Simulation summary

At the vdW-DF2 level, trigonal GeBi<sub>3</sub>SbTe<sub>7</sub> (space group No. 156) shows a theoretical minimum direct band gap of 0.425 eV. At the HSE06@PBE level, MgZrO3 (space group Cm) (-1.2% biaxial strain in the (001) plane) shows a theoretical minimum direct band gap of 4.932 eV. According to PBE, cubic BaSrZrSnO<sub>6</sub> (space group No. 216) has a theoretical minimum direct band gap of 4.416 eV. According to HSE06@PBE, orthorhombic AlBN<sub>2</sub> (space group No. 38) has a theoretical minimum direct band gap of 4.171 eV. At the PBE0@PBE level, trigonal ordered Mg<sub>0.5</sub>Cd<sub>0.5</sub>Te (space group No. 156) (uniaxial strain ε = -3% along [11-20]) shows a theoretical minimum direct band gap of 2.829 eV. According to r2SCAN, 6H-SiC (space group No. 186) has a theoretical minimum direct band gap of 3.576 eV. As measured, SiC (3C, F-43m) has a smallest direct gap of 6.0 eV (298 K). At the PBE level, a sheet of Hf3TiS8 (-2% biaxial strain in its plane) shows a theoretical minimum direct band gap of 0.376 eV. At the PBE0@PBE level, orthorhombic Ta<sub>2</sub>O<sub>5</sub> (space group No. 55) shows a theoretical minimum direct band gap of 5.599 eV. In experiments on Ta2O5 (Amm2), the band gap is 4.0 eV (powder, diffuse reflectance). According to PBEsol, monoclinic Sc<sub>3</sub>Al<sub>2</sub>BN<sub>6</sub> (space group No. 12) (remark: doubtful: the gap is so narrow that the bands may be crossed or inverted) has a theoretical minimum direct band gap of 0.132 eV. According to HSE06@PBE, CdZnSe2 (space group P63mc) (+1.5% biaxial strain in the (0001) plane) has a theoretical minimum direct band gap of 1.611 eV. As measured, unstrained CdZnSe2 (alloy, F-43m) has a band gap of 2.1 eV (experimental value quoted from Adachi's 2009 compilation). At the r2SCAN0 level, orthorhombic CuTaS<sub>3</sub> (space group No. 62) (biaxially strained by +2% in the (001) plane, cell otherwise fixed) shows a theoretical minimum direct band gap of 2.170 eV. When unstrained CuTaS3 (Pnma) is measured, the band gap is 1.24 eV (photoluminescence). According to HSE06@PBE, Zn4SSeTe2 (space group Cm) has a theoretical minimum direct band gap of 1.276 eV. According to GW (G₀W₀@PBE), PbSrTi2O6 (space group P4/mmm) (at 20 GPa) has a theoretical minimum direct band gap of 3.221 eV. According to HSE06@PBE, Ga2AlP3 (space group Cmc21) has a theoretical minimum direct band gap of 2.447 eV. According to PBE+D3(BJ), trigonal Hf<sub>2</sub>TiS<sub>3</sub>Se<sub>3</sub> (space group No. 156) (under biaxial strain of +2.4% in the (0001) plane) has a theoretical minimum direct band gap of 0.168 eV. At the GW (G₀W₀@PBE) level, cubic RbH (space group No. 225) (constrained to the CsH lattice) shows a theoretical minimum direct band gap of 5.272 eV. Experiment gives unstrained RbH (Fm-3m) an optical gap of 4.91 eV (at an unstated temperature, by optical transmission).